MoP (P-6m2), +2.4% uniaxial strain along [11-20] | DFT-PBE | volume: 14.7 Å³ per atom [measured: unstrained MoP (P-6m2): volume = 14.35 Å³/atom (diffraction)]
monoclinic Zr2Ti2Si3Ge (Pm), biaxial ε_∥ = +1.2%, (100) plane | PET-OMat-S (machine-learned potential) | volume: 17.0 Å³ per atom
rhombohedral Fe4MnNi2 (R-3m) | PET-OMat-S (machine-learned potential) | volume: 11.4 Å³ per atom
orthorhombic InBN2 (Amm2) | DFT (LDA) | volume: 11.3 Å³ per atom